## δ-Ni5Ga3
DFT (r2SCAN) results
shear modulus G: 74.9 GPa
tensile modulus: 198 GPa

## trigonal La3Mg2SbO9 (space group P-3c1)
hybrid DFT (HSE06) results
theoretical direct gap E_g^dir: 5.72 eV

## LaY3P4 (space group R-3m)
r2SCAN+rVV10 results
density ρ: 4.52 g/cm^3
decomposition energy (negative if stable): 119 meV per atom
atomization energy per atom: 5.68 eV per atom
total density of states (TDOS) at E_F: 0.05 per eV per atom

## hexagonal ordered PdIn0.5Ga0.5 (space group P6_3/mmc)
the RPA on formation and cohesion (on PBEsol's orbitals) results
cohesive energy in the random-phase approximation: 3.63 eV per atom

## hexagonal Fe3Al (space group P6_3/mmc)
DFT (r2SCAN) results
V/N: 12.2 A^3/atom

## hexagonal Cs2KCd3P3 (space group P-62m)
DFT (r2SCAN) results
V/N: 31.5 A^3/atom

## tetragonal Li2ZnSi4 (space group I-4)
DFT (r2SCAN) results
ε_∞: 16.53
min ω_opt(Γ): 130 1/cm
highest zone-centre vibrational frequency including the LO shift: 458 1/cm

## tetragonal HfV2 (space group I4_1/amd)
DFT (r2SCAN) results
theoretical band gap E_g: 0.00 eV
expt.: HfV2 (C15 Laves (MgCu2 type), Fd-3m): band gap 0 eV (a metal, no gap)

## monoclinic Na3ZnO(PO4) (space group P2_1/c)
DFT (r2SCAN) results
magnetization M: 0.00 μB per atom

## monoclinic YBi2O3Cl3 (space group P2_1/m)
hybrid DFT (HSE06) results
theoretical direct gap E_g^dir: 4.37 eV

## Mg(BF4)2 (space group P-3m1)
r2SCAN+rVV10 results
theoretical monolayer E_g,dir − E_g: 0.00 eV
monolayer ionization potential: 10.32 eV
vacuum level difference across the freestanding monolayer: 0.00 eV
theoretical ΔE_g (free-standing 1L − bulk): 0.27 eV
net sheet magnetisation of a free-standing layer: 0 μB per nm²

## tetragonal Sr5Sn3 (space group I4/mcm)
DFT (PBE) results
density ρ: 4.30 g/cm^3
decomposition energy (negative if stable): 2 meV per atom
atomization energy per atom: 2.83 eV per atom
total density of states (TDOS) at E_F: 0.47 per eV per atom

## tetragonal Li2PbGeS4 (space group I-42m)
r2SCAN+rVV10 results
V/N: 20.6 A^3/atom

## hexagonal AcHCl2 (space group P6_3/mmc)
hybrid DFT (HSE06) results
V/N: 28.3 A^3/atom

## Fe2AlO4 spinel (space group Fd-3m)
DFT (PBE) results
magnetization M: 1.29 μB per atom

## SrGe3O6 (space group P-31c)
DFT (r2SCAN) results
magnetization M: 0.00 μB per atom

## monoclinic HfCCl (space group C2/m)
r2SCAN+rVV10 results
magnetization M: 0.00 μB per atom

## cubic ZrTc2Te (space group Fm-3m)
r2SCAN+rVV10 results
magnetization M: 0.00 μB per atom

## orthorhombic PON (space group Pca2_1)
hybrid DFT (HSE06) results
theoretical band gap E_g: 6.10 eV

## monoclinic KBiClF6 (space group Cm), start: HSE06
G0W0 from HSE06 results
min. E_g^dir (G0W0, HSE06 start): 6.08 eV
minimum direct gap minus fundamental gap (G0W0 on HSE06): 0.00 eV

## rhombohedral KLaTeS (space group R-3m)
hybrid DFT (HSE06) results
theoretical direct gap E_g^dir: 2.49 eV

## Sr2GaUO6 (space group P21/c)
DFT (r2SCAN) results
V/N: 13.5 A^3/atom

## K2SnTe5 (space group I4/mcm)
r2SCAN+rVV10 results
V/N: 34.4 A^3/atom

## tetragonal PbSe (space group I4/mcm)
DFT (PBE) results
V/N: 28.0 A^3/atom
expt.: PbSe (Fm-3m): volume 28.45 Å³/atom (120 K, diffraction)

## tetragonal RbLuTiO4 (space group P4/nmm)
hybrid DFT (HSE06) results
magnetization M: 0.00 μB per atom

## EuCr2Si2 (space group I4/mmm)
DFT (r2SCAN) results
shear modulus G: 61.8 GPa
tensile modulus: 148 GPa

## L12 TiNi3 (space group Pm-3m)
BEEF-vdW results
magnetization M: 0.00 μB per atom

## full-Heusler Fe2TaAl (space group Fm-3m)
hybrid DFT (HSE06) results
theoretical direct gap E_g^dir: 1.79 eV

## Na2CuSiO4 (space group P42/m)
DFT (r2SCAN) results
highest magnetic moment on any atom: 0.66 μ_B
volume magnetization μ_0M: 0.12 T
E(lowest non-FM order) − E(FM): 2 meV per magnetic atom

## tetragonal YC2 (space group P4_2/mnm)
DFT (PBE) results
formation enthalpy: -0.09 eV per atom
expt.: YC2 (I4/mmm): formation enthalpy -26 kcal/mol (298.15 K)

## Hg2Pt3O8 (space group C2/m)
DFT (r2SCAN) results
bulk elastic modulus: 129 GPa

## Li2SrEuF6 (space group R32)
DFT (r2SCAN) results
magnetization M: 0.70 μB per atom